{"compound": "spinel Lu2CdS4", "method": "HSE06@PBE", "calculated band gap [eV]": 2.17, "observed": "band gap = 2.5 eV (powder, 300 K, optical)"}
{"compound": "cubic HfAs", "space_group": "Fm-3m, No. 225", "method": "PET-OMAD-S (machine-learned potential)", "isotropic shear modulus μ (Hill approximation) [GPa]": 53.92, "Hill-averaged Young's modulus [GPa]": 142.6, "elastic stiffness constant C11 [GPa]": 319.5, "elastic stiffness constant C12 [GPa]": 40.45, "elastic stiffness constant C44 [GPa]": 24.91, "Poisson's ratio (Voigt–Reuss–Hill average)": 0.322}
{"compound": "monoclinic SnGeSiN4", "space_group": "Cm, No. 8", "system": "(001) in-plane biaxial strain of -0.5%", "method": "GGA-PBEsol", "directionally averaged hole effective mass (harmonic mean) [m_0]": 0.646, "E_strained − E_unstrained [meV per atom]": 0.988, "half-trace of the in-plane stress tensor (compression negative) [GPa]": -2.803}
{"compound": "WMoN2", "space_group": "C2/m", "system": "+0.5% uniaxial strain along [010]", "method": "MACE-MPA-0 (machine-learned potential)", "E_strained − E_unstrained [meV per atom]": 0.415, "uniaxial stress (tension positive) [GPa]": 2.680}